compound, space group, system, functional, remark, result, measured
FeMnLaSi₂ (100) surface, "I4̄m2, #119", 4.0 Å thin film, HSE06, -, density of electronic states g(E) within roughly 0.2 eV on either side of the Fermi level 0.337 states/eV per atom; spin polarization near the Fermi level 4.90 %; largest local spin magnetic moment μ_spin 4.126 μ_B, -
VZr₂N₃ (010) surface, "Immm, #71", 4.5 Å thin film, r²SCAN, doubtful: it includes the strain energy of another functional's geometry, surface energy γ 1.41 J/m2, -
SbSeCl, "P6₃mc, #186", "two-dimensional (2D) nanosheet, N = 3 layers", HSE06+D3, doubtful, electron affinity (EA) 6.73 eV, -
RhAsTe, -, "(001) thin film, ≈12 Å thick, As → P substitution at the outermost As sites", r²SCAN, -, valence band maximum below the vacuum level 4.91 eV, -
Be₂H₃BO₅, "P1, #1", "neutral Be vacancy (site 1 of 2), 33-atom cell, chemical potentials of the pure elements", LDA, doubtful: it includes the strain energy of another functional's geometry, formation enthalpy 10.40 eV, -
vanadium(IV) telluride, "R3m, #160", "two-dimensional (2D) nanosheet, N = 4 layers", vdW-DF2, -, work function φ 5.21 eV, "VTe2 (P-3m1): work function = 4.7 eV (film, 1 layer, (001) face, 300 K, synchrotron photoemission)"
ZrHf₂Se₂Te₄, "P3m1, #156", "As dopant on a Se site (next to 3 Zr), 1 of 8 replaced", rVV10, -, density of electronic states g(E) within roughly 0.4 eV on either side of the Fermi level 0.240 states/eV per atom, -
TaNi3, Pm-3n, "neutral Ta-on-Ni antisite, 32-atom cell, Ni-rich", r²SCAN, -, formation enthalpy 2.24 eV, -
Sn₂Pb₄S₂Te₃Se, "Amm2, #38", -, HSE06, -, mean atomic volume 31.3 A^3/atom, -
SnCoTi₄ (101) surface, "P4/mcc, #124", 4.0 Å thin film, HSE06, -, computed band-gap energy 0.00 eV, -
ReMoTaS₆, -, "neutral S vacancy (next to 1 Re and 2 Ta) in a sheet, 27-atom cell, chemical potentials of the pure elements", r²SCAN, -, formation enthalpy 2.85 eV, -
Li2TlGaSe4, I-4, -, HSE06, -, a 5.943 Å; unit cell dimension c 11.46 Å, -
Ag₃Pd₁₃, "Amm2, #38", -, HSE06, -, density of electronic states g(E) within roughly 0.4 eV on either side of the Fermi level 0.971 states/eV per atom, -
Y₄SiGeS₂, "I4̄m2, #119", -, GGA-PBEsol, -, B0 82 GPa, -
TiMo2NbTe8, Pmm2, -, HSE06, -, density of electronic states g(E) within roughly 0.4 eV on either side of the Fermi level 0.389 states/eV per atom, -
RhNi₅MnTa, "Pmmm, #47", -, BEEF-vdW, -, net magnetic moment μ 0.56 Bohr magnetons per atom, -
Ni₃MnMg₂ (101̄0) surface, "P6₃/mmc, #194", 12.7 Å thin film, GGA-PBEsol, -, computed band-gap energy 0.00 eV, -
Al₄CuNi₂, "R3̄m, #166", -, MACE-MPA-0 (machine-learned potential), -, ΔHf -0.49 eV atom⁻¹, -
BiPd₄Pt, "C2/m, #12", -, HSE06, doubtful: it includes the strain energy of another functional's geometry, ΔHf -0.31 eV atom⁻¹, -
MoCa₂O₅, "C2, #5", "Sr dopant on a Ca site, 1 of 8 replaced", HISS, -, computed largest gap near EF 5.284 eV; computed E_LUMO − E_HOMO 5.284 eV, -
LuBiO4, P21/c, -, GGA-PBEsol, -, mean atomic volume 13.0 A^3/atom, -
InCu₂BaS₄, "I4̄2m, #121", "Al dopant on an In site, 1 of 4 replaced", GGA-PBEsol, -, density of electronic states g(E) within roughly 0.4 eV on either side of the Fermi level 0.348 states/eV per atom, -
NbTi₄C₃N₂, "R3̄m, #166", "Cr dopant on a Ti site (site 1 of 2), 1 of 16 replaced", r²SCAN, -, density of electronic states g(E) within roughly 0.4 eV on either side of the Fermi level 0.290 states/eV per atom; spin polarization near the Fermi level -2.87 %; cell spin magnetic moment 2.044 μ_B; largest local spin magnetic moment μ_spin 2.221 μ_B, -
InCu₂Pd₈, "C2/m, #12", -, HSE06, -, density of electronic states g(E) within roughly 0.4 eV on either side of the Fermi level 0.495 states/eV per atom, -
wolframite-type scandium orthoniobate, "P2/c, #13", "In dopant on a Nb site, 1 of 4 replaced", r²SCAN, -, computed largest gap near EF 3.155 eV; computed E_LUMO − E_HOMO 0.220 eV, "undoped ScNbO4 (monoclinic wolframite-type, P2/c): band gap = 4.8 eV (powder, UV-vis diffuse reflectance)"
cuprous mercuric iodide, "P4̄2m, #111", "Ga dopant on a Hg site, 1 of 4 replaced", HSE06, -, computed largest gap near EF 0.995 eV; computed E_LUMO − E_HOMO 0.190 eV; cell spin magnetic moment 0.996 μ_B; largest local spin magnetic moment μ_spin 0.264 μ_B, "Cu2HgI4 (I-42m): band gap = 1.96 eV (film, optical measurement)"
Cr₈V (100) surface, "I4/mmm, #139", 8.5 Å thin film, GGA-PBEsol, -, computed band-gap energy 0.00 eV, -
Y5Si3, P63/mcm, "Cd substituting for Si, 1 in 18", vdW-DF-cx, doubtful: it includes the strain energy of another functional's geometry, energy of substitution 1.89 eV, -
AuLiC₂ (112̄0) surface, "P6̄m2, #187", 16.9 Å thin film, LDA, -, electron affinity (EA) 5.02 eV, -
ZrS3, P21/m, "sheet, 1 layer", GGA-PBEsol, -, valence band maximum below the vacuum level 5.91 eV, -
Zr₂Sc₂Se₃S₃, "Pm, #6", -, r²SCAN, -, polycrystalline transverse sound velocity 2.942 km s⁻¹; Debye temperature from elastic wave velocities 338.9 K, -
ZnNaRbS₂, "C2/c, #15", "neutral Rb vacancy, 30-atom cell, chemical potentials of the pure elements", OFR2, doubtful: it includes the strain energy of another functional's geometry, formation enthalpy 3.08 eV, -